As1 B1 In1 N1 in #156 / PBE / elastic constant C44: 40.16 GPa / Poisson's ratio (Hill average): 0.260 / longitudinal speed of sound in a polycrystal: 5.748 km/s / transverse speed of sound in a polycrystal: 3.274 km/s / elastic Debye temperature: 436.2 K
L10 TiGa in #123 / PET-OMat-S (machine-learned potential) / volume: 15.8 Å³ per atom
Co1 Fe6 Pt1 in #123, +1.6% biaxial strain in the (100) plane / PET-OMat-S (machine-learned potential) / volume: 12.6 Å³ per atom
Lu1 Na1 O2 in #141 / MACE-MPA-0 (machine-learned potential) / volume: 13.0 Å³ per atom
cubic perovskite YAlO3 in Pm-3m, at 7.5 GPa / r2SCAN / hole mass (harmonic mean over directions): 0.745 m_e
Mo2 Se8 Ta1 V1, 2D slab / PBE / net magnetic moment: 0.05 μB per atom
O4 Sc1 Ta1 in #30 / r2SCAN / formation energy: -3.47 eV per atom
C1 Ge1 Sn1 Ta1 in #25 / PBEsol / formation energy: 0.59 eV per atom
B1 Cu1 F4 in #63, on the lattice of NaBF4 / PBEsol+U / calculated smallest direct gap: 2.505 eV
HfZrS2Se2, sheet, +2% biaxial strain in its plane / HSE06@PBE / calculated smallest direct gap: 1.905 eV
Cu / PBE+rVV10L / density of states within about 0.2 eV of the Fermi level: 0.297 states/eV per atom / mean Fermi velocity: 10.98 10⁵ m/s
N4 Nb1 Ta3 in #5 / LDA / calculated smallest direct gap: 0.699 eV
Ag1 Ce1 Cu1 Ge2 in #119, -1% biaxial strain in the (001) plane / PBEsol (remark: doubtful) / density of states within about 0.2 eV of the Fermi level: 1.351 states/eV per atom / spin polarisation near the Fermi level: 76.81 %
Nb3 Ru4 Ti1 in #123 / PBE / formation energy: -0.33 eV per atom
cinnabar-type CdTe / PET-OMat-S (machine-learned potential) / volume: 32.3 Å³ per atom [experiment: CdTe (F-43m): volume 34.01 Å³/atom (diffraction)]
Hf2 S3 Se3 Zr1 in #156, +1.5% biaxial strain in the (0001) plane / rev-vdW-DF2 / volume: 24.0 Å³ per atom
PtMn in P4/mmm / PBE (remark: not the ground state) / volume: 15.1 Å³ per atom [experiment: volume 14.66 Å³/atom (diffraction)]
CaF2-type NiSi2, -1% uniaxial strain along [001] / r2SCAN / volume: 13.0 Å³ per atom [experiment: unstrained NiSi2 (Fm-3m): volume 13.17 Å³/atom (diffraction)]
Fe1 Ni2 Pt3 in #47 / PBE (remark: doubtful: the average over energy may be far from the value at the Fermi level itself, and can even change the other way) / density of states within about 0.4 eV of the Fermi level: 1.221 states/eV per atom / spin polarisation near the Fermi level: -41.52 %
Cu1 Fe1 O12 V4 in #2, -1% uniaxial strain along [100] / LDA / volume: 11.6 Å³ per atom
Cu1 S1 Se1 V1 in #25, +1% biaxial strain in the (001) plane, other dimensions held / LDA / density of states within about 0.2 eV of the Fermi level: 0.446 states/eV per atom / mean Fermi velocity: 2.524 10⁵ m/s / spin polarisation near the Fermi level: 99.55 % / largest spin moment on one atom: 2.224 μB / energy relative to the unstrained cell: 2.310 meV/atom / mean in-plane stress, positive in tension: 1.910 GPa
FeCo3 in Pm-3m / EAM (force field) / bulk modulus: 161 GPa
Hf1 O3 Sr1 in #160 / PET-OMat-S+D3(BJ) (machine-learned potential) (remark: doubtful) / volume: 13.9 Å³ per atom
Cd4 Mg1 Te5 in #119 / PBE (remark: doubtful: it includes the strain energy of another functional's geometry) / formation energy: -0.47 eV per atom
Ba1 O2 S1 Ti1 in #25 / PBEsol / hole mass (harmonic mean over directions): 0.802 m_e
Pb1 S2 Zn1 in #59 / PBEsol / mean electron effective mass: 0.28 electron masses
SrPbZrTiO6 in P4mm, +1.5% uniaxial strain along [001] / HSE06 / calculated band gap: 3.29 eV
Co1 Ni3 V8 in #221 / revPBE / density of states within about 0.4 eV of the Fermi level: 1.723 states/eV per atom / spin polarisation near the Fermi level: 4.15 % / largest spin moment on one atom: 0.374 μB
Al1 O6 Sc1 Y2 in #146, on the lattice of ScIn2AlO6 / r2SCAN / calculated band gap: 5.29 eV
Ge1 Sb2 Se1 Te3 in #160 / r2SCAN (remark: doubtful: it includes the strain energy of another functional's geometry) / formation energy: 0.04 eV per atom
Ag1 Al1 Cu2 in #216, at 6 GPa / r2SCAN / volume: 13.1 Å³ per atom
VWC in Pmn21 / PBEsol / volume: 11.5 Å³ per atom